Simulation summary

Compound, Symmetry, Case, Theory, Remark, Calculated band gap [eV], measured
trigonal TiSiC2, P3m1, -, GW (G₀W₀@PBE), -, 1.69, -
tetragonal NiFe2Ru, P4/mmm, at the lattice parameters of RuFe2Pt, PBE, doubtful: it relaxed to a cell whose proportions differ from the given one's by over 8%, 0.00, -
Pb2TiSnO6, Pmm2, "+1.5% biaxial strain in the (100) plane, other dimensions held", PBE, -, 1.70, -
monoclinic AlGaO3, Cm, +3% uniaxial deformation along [100], GLLB-SC, -, 5.50, "AlGaO3 (alloy, R-3c): band gap 6.45 eV (film, XPS energy-loss onset)"
chalcopyrite copper gallium telluride, -, -, r2SCAN, -, 0.72, band gap 1.23 eV (chalcopyrite)
tetragonal Zr2Ba3S4Te3, I4mm, P = 6 GPa, PBE, -, 0.00, -
gallium(II) sulfide, -, isolated sheet, r2SCAN, -, 2.91, -
trigonal ordered Mg0.5Zn0.5O, P3m1, P = 4 GPa, PW91, -, 1.93, Mg0.5Zn0.5O (alloy): band gap 4.5 eV (film)
tetradymite-type Sb2SeTe2, R-3m, +2.25% shear deformation between [11-20] and [0001], PBEsol+D3(BJ), -, 0.00, "unstrained Sb2SeTe2 (R-3m): band gap 0.34 eV (296 K, optical transmission)"
TaP, P-6m2, on the lattice of MoP, BLYP, -, 0.00, "unstrained TaP (I41md): band gap 0 eV (metallic, no gap)"
α-cristobalite-like carbon dioxide, P4_12_12, -, r2SCAN, -, 7.53, -
Ni4Al3In, Im-3m, -, PBEsol, -, 0.00, -
monoclinic ordered Sn0.4Si0.6, C2/m, +2.4% shear deformation between [001] and [010], LDA, doubtful: the gap is so narrow that the bands may be crossed or inverted, 0.14, -
monoclinic SnCuBi2, Pm, at the lattice parameters of In2CuSn, r2SCAN, -, 0.00, -
monoclinic Al5PAs2Sb2, Cm, at the lattice parameters of Ga5PAs2Sb2, LDA, -, 0.83, -
Co2NiCu, R3m, +1.6% biaxial strain in the (10-10) plane, AM05, -, 0.00, -
rock-salt lead selenide, -, -, GW (G₀W₀@LDA), -, 0.44, band gap 0.27 eV (approximate)
monoclinic GeSi2N4, Pm, "uniaxially strained by +1.6% along [001], zero transverse strain", GFN1-xTB (tight binding), -, 3.45, -
trigonal Sb5AsSe3Te3, P3m1, -, r2SCANh, "doubtful: the step to a band edge, which was taken from another method's bands, may not hold here", 0.28, -
CdZnTe2, Pmc21, -, rSCAN, -, 1.23, -
hexagonal GaB5N6, P-62m, -, LDA, -, 3.73, -
2H-silicon carbide, P6_3mc, +2.4% uniaxial deformation along [1-100], HSE06@PBE, -, 3.19, "unstrained SiC (2H, P63mc): band gap 3.3 eV (298 K, indirect, approximate)"
cobalt dioxide, -, "isolated sheet, +3.2% in-plane uniaxial strain perpendicular to the shortest lattice vector", LDA, -, 0.00, -
rhombohedral ordered PbS0.5Se0.5, R-3m, "+1.5% biaxial strain parallel to (0001), zero out-of-plane strain", HSE06@PBE, -, 0.63, "unstrained PbS0.5Se0.5 (alloy, Fm-3m): band gap 0.33 eV (300 K)"
trigonal ordered Ga0.375Al0.625N, P3m1, "25% unlike-species pairs, P3m1 ordering", PBE, -, 3.02, -
tetragonal CdSnCs2I6, P4/m, -, HSE06@PBE, -, 1.16, -
sodium chloride, -, -1.5% uniaxial deformation along [111], PBE, -, 5.18, unstrained NaCl (Fm-3m): band gap 9.1 eV
trigonal GaIn3Te2S2, P3m1, -, PBE+D3, -, 0.51, -
monoclinic In2GeSiO7, Cm, -, PBE0@PBE, -, 4.70, -
rhombohedral RuBiO3, R3c, -, HSEsol, -, 0.00, -
monoclinic Sn4Ag3Rh, P2/m, -, PBEsol, -, 0.00, -
cubic NaSb2, Fd-3m, -, PBEsol, -, 0.00, -